[WC] MnP-type PdSi [Pnma], at 1.5 GPa: density of states within about 0.2 eV of the Fermi energy = 0.236 states/eV per atom
[DFT (PBEsol)] cubic AuGa2 [Fm-3m]: density of states within about 0.2 eV of the Fermi energy = 0.304 states/eV per atom, Fermi-surface average of vF = 11.29 10⁵ m/s, GH = 18.90 GPa, Hill-averaged Young's modulus = 52.85 GPa, elastic stiffness constant C11 = 102.1 GPa, elastic stiffness constant C12 = 79.15 GPa
[DFT (PBE)] monoclinic FeBi2SnO6 [Cm] (remark: not the ground state): density of states within about 0.2 eV of the Fermi energy = 0.182 states/eV per atom, spin polarisation of the electronic states near the Fermi level = -74.77 %, maximum site-projected spin moment = 3.275 Bohr magnetons
[DFT (PBE)] orthorhombic TiW [Cmmm]: density of states within about 0.2 eV of the Fermi energy = 1.411 states/eV per atom, Fermi-surface average of vF = 3.984 10⁵ m/s, relative energy vs. the P4/mmm polymorph = -158.0 meV per atom
[DFT (PBEsol)] In2TeP [R-3m]: density of states within about 0.2 eV of the Fermi energy = 0.218 states/eV per atom, Fermi-surface average of vF = 11.25 10⁵ m/s
[DFT (r2SCAN)] trigonal silver gallium oxide (AgGaO2) [P3m1] (remark: doubtful): density of states within about 0.2 eV of the Fermi energy = 0.107 states/eV per atom
[vdW-DF-C09] cubic sulphur (S) [Pm-3m]: density of states within about 0.2 eV of the Fermi energy = 0.455 states/eV per atom, Fermi-surface average of vF = 14.82 10⁵ m/s
[DFT-LDA] A15 Nb3Ge [Pm-3n], -1% biaxial strain in the (110) plane: density of states within about 0.2 eV of the Fermi energy = 1.284 states/eV per atom, strain energy per atom = 3.138 meV per atom, average in-plane normal stress (+ tensile, − compressive) = -3.141 GPa
[DFT-LDA] monoclinic Pb2GeSi5 [Cm], lattice fixed to that of Sn2GeSi5 (remark: doubtful): density of states within about 0.2 eV of the Fermi energy = 0.087 states/eV per atom
[DFT (PBE)] tetragonal PdNiGaAl [P4mm]: density of states within about 0.2 eV of the Fermi energy = 0.364 states/eV per atom, Fermi-surface average of vF = 8.041 10⁵ m/s
[revPBE] hexagonal TiTaSi2 [P-6m2], uniaxially strained by +2.4% along [001]: density of states within about 0.2 eV of the Fermi energy = 0.463 states/eV per atom, Fermi-surface average of vF = 5.998 10⁵ m/s
[DFT (PBEsol)] Pt3Cd3Sn2 [Pm], +1% uniaxial strain along [001]: density of states within about 0.2 eV of the Fermi energy = 0.333 states/eV per atom, strain energy per atom = 0.024 meV per atom, stress along the uniaxial loading direction (positive for tension) = 0.165 GPa
[DFT (PBEsol)] FeNiAsCl [Pmm2] (remark: not the ground state): density of states within about 0.2 eV of the Fermi energy = 0.975 states/eV per atom, Fermi-surface average of vF = 1.634 10⁵ m/s, spin polarisation of the electronic states near the Fermi level = -37.98 %, maximum site-projected spin moment = 2.445 Bohr magnetons
[DFT (PBEsol)] rhombohedral Ta4WC5 [R-3m]: density of states within about 0.2 eV of the Fermi energy = 0.397 states/eV per atom
[SCAN] monoclinic Ti2MoPtSi4 [Pm]: density of states within about 0.2 eV of the Fermi energy = 0.558 states/eV per atom
[revPBE] hexagonal tungsten mononitride [P-6m2]: density of states within about 0.2 eV of the Fermi energy = 0.500 states/eV per atom, Fermi-surface average of vF = 7.182 10⁵ m/s
[rev-vdW-DF2] trigonal HfPdTe4 [P-3m1]: density of states within about 0.2 eV of the Fermi energy = 0.326 states/eV per atom, free-carrier plasma energy averaged over all directions = 2.548 eV, Drude ħω_p (ab-plane component) = 2.746 eV, free-carrier plasma energy in the c direction = 2.095 eV, (ρλ)_avg over directions = 38.12 10⁻¹⁶ Ω m², in-plane ρ0 × λ (⊥ c) = 32.27 10⁻¹⁶ Ω m²
[DFT (PBEsol)] trigonal TiTaNb2N4 [P3m1], under biaxial strain of +1.5% in the (0001) plane: density of states within about 0.2 eV of the Fermi energy = 0.294 states/eV per atom, strain energy per atom = 10.31 meV per atom, average in-plane normal stress (+ tensile, − compressive) = 10.54 GPa
[DFT (PBE)] orthorhombic cobalt monoboride (CoB) [Pnma], uniaxially strained by +1.2% along [010] (remark: doubtful): density of states within about 0.2 eV of the Fermi energy = 0.198 states/eV per atom
[DFT (PBEsol)] monoclinic TaTi3Si3Ge [Pm], +1.2% [100]/[010] shear strain: density of states within about 0.2 eV of the Fermi energy = 0.597 states/eV per atom, strain energy per atom = 0.461 meV per atom, stress in shear = 0.822 GPa
[DFT (PBE)] trigonal HfTiCN [P3m1], lattice fixed to that of HfZrCN: density of states within about 0.2 eV of the Fermi energy = 0.436 states/eV per atom, Fermi-surface average of vF = 3.651 10⁵ m/s
[DFT (PBE)] tetragonal Li2Cu2WS4 [I-42m]: density of states within about 0.2 eV of the Fermi energy = 0.824 states/eV per atom
[DFT (PBEsol)] MoB-type tungsten monoboride, under biaxial strain of -0.8% in the (001) plane: density of states within about 0.2 eV of the Fermi energy = 0.298 states/eV per atom, strain energy per atom = 2.608 meV per atom, average in-plane normal stress (+ tensile, − compressive) = -5.056 GPa
[DFT (r2SCAN)] half-Heusler MgCuBi, under biaxial strain of +2.25% in the (110) plane: density of states within about 0.2 eV of the Fermi energy = 0.169 states/eV per atom, Fermi-surface average of vF = 7.138 10⁵ m/s, strain energy per atom = 8.211 meV per atom, average in-plane normal stress (+ tensile, − compressive) = 2.544 GPa
[SCAN] Nb2Se3 [P21/m]: density of states within about 0.2 eV of the Fermi energy = 0.445 states/eV per atom
[DFT (r2SCAN)] AgNiAsCl [R3m]: density of states within about 0.2 eV of the Fermi energy = 0.667 states/eV per atom, Fermi-surface average of vF = 2.748 10⁵ m/s
[DFT (r2SCAN)] CaCu5-type LaCo5, under an applied pressure of 12 GPa: density of states within about 0.2 eV of the Fermi energy = 1.284 states/eV per atom, spin polarisation of the electronic states near the Fermi level = -78.19 %, maximum site-projected spin moment = 1.732 Bohr magnetons [lab value: LaCo5 (P6/mmm) at ambient pressure: ordered moment 1.6 μB (for Co, 293 K, time-of-flight neutron powder diffraction)]
[DFT (PBE)] tetragonal PtGa2 [P4/mmm]: density of states within about 0.2 eV of the Fermi energy = 0.399 states/eV per atom, Fermi-surface average of vF = 7.653 10⁵ m/s
[DFT (PBE)] AlWMo [Imm2]: density of states within about 0.2 eV of the Fermi energy = 0.643 states/eV per atom, Fermi-surface average of vF = 4.842 10⁵ m/s
[DFT (PBEsol)] tetragonal Ag3Sn4 [I4/mmm]: density of states within about 0.2 eV of the Fermi energy = 0.407 states/eV per atom
[DFT (PBEsol)] ferrous bromide (FeBr2), ultrathin sheet, biaxially strained in plane by +4%: density of states within about 0.2 eV of the Fermi energy = 1.041 states/eV per atom, spin polarisation of the electronic states near the Fermi level = -100 %, maximum site-projected spin moment = 3.471 Bohr magnetons, strain energy per atom = 17.48 meV per atom, average in-plane stress (tensile positive) = 1.714 N/m
[DFT (r2SCAN)] Hf2Te2P, ultrathin sheet, lattice fixed to that of Ti2Te2P: density of states within about 0.2 eV of the Fermi energy = 0.362 states/eV per atom